Compound; Space group; Case; observed; Method; Remark; Result
HgZn2SeTe2; Imm2; -0.5% uniaxial strain along [010]; -; PBEsol; -; "strain energy per atom 0.128 meV atom⁻¹; σ_uniaxial (tensile > 0) -0.292 GPa"
Tl4PI; R-3m; on the lattice of Cs4PI; -; PET-OMat-S (machine-learned potential); -; minimum optical phonon frequency ω_min at the Γ point (imaginary modes negative) -82.67 1/cm
orthorhombic Br₃ClGeNa₂; Amm2; -; -; HISS; doubtful: the cell and its end members may not have kept one structure; formation energy referenced to the Cmmm phases of Na₂GeBr₄ and Na₂GeCl₄ 6.320 meV atom⁻¹
trigonal C₂Ta₂WZr; P3m1; keeping the Ta₂NbWC₂ lattice; -; r²SCAN; -; "electronic density of states near the Fermi level (within about 0.2 eV) 0.203 states/eV per atom; unscreened plasma energy averaged over polarisation directions 1.907 eV; ωp (basal plane) 2.068 eV; ħω_p,c 1.535 eV; product of resistivity and electron mean free path, averaged over directions 51.06 10⁻¹⁶ Ω m²; resistivity–mean free path product in the basal plane 44.42 10⁻¹⁶ Ω m²"
tetragonal GaZnZr₂; P4/mmm; -; -; MACE-MPA-0 (machine-learned potential); -; "C44 70.55 GPa; ν_VRH 0.312; vL (polycrystal) 4.794 km/s; isotropic aggregate VS 2.505 km/s; θD^el 314.0 K"
monoclinic Cd₃MgSTe₃; Pm; -; -; GW (G0W0@r2SCAN); -; calculated band gap Eg 1.50 eV
orthorhombic PtSbTe; Pmn2₁; -; -; PBEsol; -; "electronic density of states near the Fermi level (within about 0.2 eV) 0.519 states/eV per atom; polycrystalline shear modulus in the Voigt-Reuss-Hill approximation 28.84 GPa; Young's modulus (Voigt–Reuss–Hill average) 79.26 GPa; unscreened plasma energy averaged over polarisation directions 4.453 eV; product of resistivity and electron mean free path, averaged over directions 15.71 10⁻¹⁶ Ω m²; ν_VRH 0.374"
trigonal Cs₂I₆Th; P3̄m1; -; -; PBEsol; -; "average high-frequency dielectric constant 3.993; polarization-averaged long-wavelength refractive index 1.998; ne − no -0.038"
rhombohedral N₂Sc₂Ti; R3̄m; keeping the Sc₂ZrN₂ lattice; -; MS0; -; electronic density of states near the Fermi level (within about 0.2 eV) 0.412 states/eV per atom
tetragonal Bi; I4/mmm; -; Bi (R-3m): volume 35.38 Å³/atom (diffraction); MACE-MPA-0 (machine-learned potential); doubtful: it relaxed to a cell whose proportions differ from the given one's by over 8%; atomic volume 31.8 A^3/atom
rhombohedral AlAs₃In₃P; R3m; -; -; LDA; -; formation enthalpy -0.28 eV atom⁻¹
cubic CoGePt; F4̄3m; keeping the RhPtGe lattice; -; r2SCAN+SOC; doubtful; magnetic moment 0.33 μB/atom
monoclinic CsI₄In₂Tl; P2/m; [010] axis strained uniaxially by -1%; -; PBEsol; without LO-TO splitting; highest optical phonon frequency at Γ 82 1/cm
cubic BiIrZr; F4̄3m; -; -; r²SCAN; -; "reciprocal of the direction-averaged inverse hole effective mass 0.174 m0; polycrystalline shear modulus in the Voigt-Reuss-Hill approximation 62.91 GPa; Young's modulus (Voigt–Reuss–Hill average) 165.1 GPa; C11 232.7 GPa; C12 103.3 GPa; C44 61.75 GPa"
trigonal C₈Ge₃Mo₂Ti₃; P3m1; keeping the Ti₃Mo₂Si₃C₈ lattice; -; r²SCAN; -; "avg. NN distance rNN 1.967 angstrom; avg. NN distance at the Ge site (4 neighbors) 1.956 angstrom"
monoclinic AlIn₃P₃Sb; Pm; -; -; TPSS; doubtful: it includes the strain energy of another functional's geometry; formation enthalpy -0.19 eV atom⁻¹